{"compound": "ScTiO3", "space_group": "R3c, no. 161", "method": "MACE-MPA-0 (machine-learned potential)", "lowest ω_opt(Γ) (< 0 if imaginary) [cm^-1]": 187.4}
{"compound": "wurtzite zinc(II) sulfide", "system": "+2.25% strain along [0001], no Poisson relaxation", "method": "rev-vdW-DF2", "theoretical electronic band gap [eV]": 1.76, "experiment": "unstrained ZnS (2H, P63mc): band gap 3.91 eV (2 K, gap at Gamma)"}
{"compound": "orthorhombic magnesium metasilicate perovskite", "system": "+0.75% axial strain in the [100] direction", "method": "PET-MAD-S 1.6 (machine-learned potential)", "strain energy Es [meV/atom]": 0.678, "longitudinal stress in uniaxial tension (+) or compression (−) [GPa]": 3.525}
{"compound": "Pt5Nd", "space_group": "P6/mmm, no. 191", "system": "+1% axial strain in the [0001] direction", "method": "GGA-PBE", "mean transverse strain ε_trans [%]": -0.293}
{"compound": "CaCuSnO4", "space_group": "I4mm", "method": "GGA-PBEsol", "V/N [Å3/atom]": 11.7}
{"compound": "Cu2Ni2Ru", "space_group": "C2/m, no. 12", "method": "GGA-PBEsol", "density of states N(E) averaged over approximately EF ± 0.2 eV [states/eV per atom]": 1.140, "spin polarisation near the Fermi level [%]": -19.71, "highest spin magnetic moment among all atomic sites [μ_B]": 0.925}
{"compound": "Sr2ScS3F", "space_group": "I4mm", "system": "at 3 GPa", "method": "GGA-PBE", "lattice parameter a [angstrom]": 4.912, "unit cell dimension c [angstrom]": 13.60, "calculated density [g/cm³]": 3.394, "average nearest-neighbour interatomic distance [angstrom]": 2.418, "distance from fluorine to the closest atom in its first coordination shell [angstrom]": 2.187, "maximum distance from F to its first-shell neighbors [angstrom]": 2.409}
{"compound": "AlAuH4", "space_group": "Cmmm, no. 65", "method": "rev-vdW-DF2", "density of states N(E) averaged over approximately EF ± 0.2 eV [states/eV per atom]": 0.022}
{"compound": "AlGaSb2", "space_group": "P3m1, no. 156", "method": "r2SCAN meta-GGA", "Hill shear modulus [GPa]": 33.06, "Hill Young's modulus EH [GPa]": 82.48, "elastic modulus C11 [GPa]": 103.1, "elastic modulus C12 [GPa]": 34.92, "elastic modulus C13 [GPa]": 23.25}
{"compound": "Ta3Pt2Nb", "space_group": "Pmc21, no. 26", "method": "GGA-PBE", "remark": "doubtful: it includes the strain energy of another functional's geometry", "heat of formation [eV/atom]": -0.31}
{"compound": "Li7AuO4", "space_group": "R-3m, no. 166", "method": "GGA-PBE", "V/N [Å3/atom]": 12.9}
{"compound": "SnTiBa2O6", "space_group": "P4/mmm, no. 123", "method": "GGA-PBEsol", "energy relative to the Pmm2 ordering [meV/atom]": -1.150}
{"compound": "ZnTe", "space_group": "P63mc", "method": "MACE-MPA-0 (machine-learned potential)", "V/N [Å3/atom]": 29.9, "experiment": "ZnTe (F-43m): volume 28.22 Å³/atom (diffraction)"}
{"compound": "CdZnSe2", "space_group": "R3m", "method": "WC", "heat of formation [eV/atom]": -0.59}
{"compound": "BaLuPI2", "space_group": "P-6m2, no. 187", "system": "under an applied pressure of 6 GPa", "method": "HSE06 hybrid DFT", "theoretical electronic band gap [eV]": 1.10}
{"compound": "NiPdGe2", "space_group": "Pmc21, no. 26", "method": "r2SCAN meta-GGA", "V/N [Å3/atom]": 14.7}
{"compound": "Al2Mo3Ti3C4", "space_group": "P3m1, no. 156", "method": "r2SCAN meta-GGA", "heat of formation [eV/atom]": -0.55}
{"compound": "CoCdO2", "space_group": "Pmc21, no. 26", "system": "AFM, alternating (001) planes", "method": "GGA-PBEsol", "lattice parameter a [angstrom]": 3.313, "calculated density [g/cm³]": 6.242, "average nearest-neighbour interatomic distance [angstrom]": 1.989}
{"compound": "NbHfN2", "space_group": "C2, no. 5", "method": "r2SCAN meta-GGA", "density of states N(E) averaged over approximately EF ± 0.4 eV [states/eV per atom]": 0.317}
{"compound": "GeSiO4", "space_group": "P2, no. 3", "system": "-1% axial strain in the [001] direction", "method": "r2SCAN meta-GGA", "theoretical smallest direct gap [eV]": 5.149}
{"compound": "MgGe2SiO5", "space_group": "P3m1, no. 156", "method": "rVV10", "lattice parameter a [angstrom]": 3.014, "unit cell dimension c [angstrom]": 15.40, "calculated density [g/cm³]": 3.805, "average nearest-neighbour interatomic distance [angstrom]": 1.936}
{"compound": "cubic perovskite potassium tantalum oxide", "system": "+2% biaxial strain parallel to (001)", "method": "vdW-DF-cx", "theoretical smallest direct gap [eV]": 2.715, "experiment": "unstrained KTaO3 (Pm-3m): smallest direct gap 4.35 eV (single crystal, spectroscopic ellipsometry)"}
{"compound": "MgCdC2S6", "space_group": "R-3, no. 148", "method": "GGA-PBE", "directionally averaged hole effective mass (harmonic mean) [m_e]": 1.086}
{"compound": "pyrite-type palladium disulfide", "space_group": "Pa-3, no. 205", "method": "r²SCAN+rVV10", "density of states N(E) averaged over approximately EF ± 0.4 eV [states/eV per atom]": 0.544}